Simulation summary

When tungsten carbide (WC) [R3m, #160] (-2.4% biaxial strain in the (0001) plane) is calculated with vdW-DF-C09, the atomic volume is 10.1 A^3/atom. When unstrained WC (P-6m2) is measured, the volume is 10.38 Å³/atom (diffraction).
When Mg4HgTe5 [Imm2] is calculated with PBE (remark: doubtful), the atomic volume is 34.9 A^3/atom.
We ran PBE on LiMn2InTe4 (lithium manganese indium telluride) [I-42m, #121] and found that its atomic volume is 32.1 A^3/atom.
We ran SCAN on Mg3HgO4 (magnesium mercury oxide) [Cmmm, #65] (-2.25% biaxial strain in the (100) plane) and found that its atomic volume is 10.4 A^3/atom.
We ran PBEsol on MgZn3Te4 (magnesium zinc telluride) [I-42m, #121] (+1.6% uniaxial strain along [110]) and found that its atomic volume is 29.4 A^3/atom.
We ran MACE-MPA-0 (machine-learned potential) on SmRuSi (samarium ruthenium silicide) [P4/nmm, #129] and found that its atomic volume is 20.2 A^3/atom. As measured, SmRuSi (P4/nmm) has a volume of 19.50 Å³/atom (diffraction).
When SiGe [Imm2, #44] is calculated with PBE, the atomic volume is 22.1 A^3/atom.
When SnGeN2 [Ima2, #46] is calculated with PET-OMAD-S (machine-learned potential), the atomic volume is 13.8 A^3/atom.
We ran PBE on GaAl3B2P6 [Cm, #8] (-4.5% biaxial strain in the (100) plane) and found that its atomic volume is 16.4 A^3/atom.
We ran PET-OMat-S (machine-learned potential) on the Ti-W-Ta compound TiW2Ta2 [Cm, #8] and found that its atomic volume is 17.0 A^3/atom.
When 1T-platinum diselenide is calculated with optB88-vdW (remark: doubtful: it relaxed to a cell whose proportions differ from the given one's by over 8%), the atomic volume is 21.8 A^3/atom. In the lab, it shows a volume of 20.18 Å³/atom (diffraction).
We ran PBE on NaLaZr2O6 (sodium lanthanum zirconium oxide) [I-42m, #121] (+1% biaxial strain in the (001) plane) and found that its atomic volume is 13.9 A^3/atom.
When RbAgAu6S4 (rubidium silver gold sulfide) [Cm, #8] (-1% uniaxial strain along [010]) is calculated with PBE, the atomic volume is 27.8 A^3/atom.
When CoZnO2 (cobalt zinc oxide) [Cm, #8] (-3% biaxial strain in the (001) plane) is calculated with PBEsol, the atomic volume is 11.3 A^3/atom.
We ran PET-OMAD-S (machine-learned potential) on the Ta-Nb-Bi compound TaNbBi2 [Pc, #7] and found that its atomic volume is 22.4 A^3/atom.
We ran PBEsol on VCoNiSi3 (vanadium cobalt nickel silicide) [R3m, #160] and found that its atomic volume is 12.9 A^3/atom.
When 3C-silicon carbide [F-43m, #216] (+3% biaxial strain in the (111) plane) is calculated with GFN1-xTB (tight binding), the atomic volume is 11.8 A^3/atom. Measurements on unstrained SiC (F-43m) find a volume of 10.35 Å³/atom (diffraction).
When PdAu [Imma] is calculated with MACE-MPA-0 (machine-learned potential), the atomic volume is 16.7 A^3/atom.
When the Co-In compound CoIn3 [P42/mnm, #136] (+0.75% biaxial strain in the (001) plane) is calculated with PBEsol, the atomic volume is 20.2 A^3/atom. In the lab, unstrained CoIn3 (P42/mnm) shows a volume of 20.70 Å³/atom (diffraction).
We ran PBEsol on Mg2SnGeO6 [R3, #146] (at 4 GPa) and found that its atomic volume is 10.3 A^3/atom.
When ZrTa3Nb4N8 (zirconium tantalum niobium nitride) [P3m1, #156] (+0.5% biaxial strain in the (0001) plane) is calculated with PBE, the atomic volume is 11.0 A^3/atom.
When SnSi11 [Cm] is calculated with r²SCAN, the atomic volume is 23.0 A^3/atom.
When AlGa3Sb4 [P-43m] is calculated with PET-MAD-S 1.6 (machine-learned potential), the atomic volume is 29.1 A^3/atom.
We ran rigid-ion Morse (force field) on BaCaTi2O6 (barium calcium titanium oxide) [Pmm2, #25] (remark: doubtful: it relaxed to a cell whose proportions differ from the given one's by over 8%) and found that its atomic volume is 12.1 A^3/atom.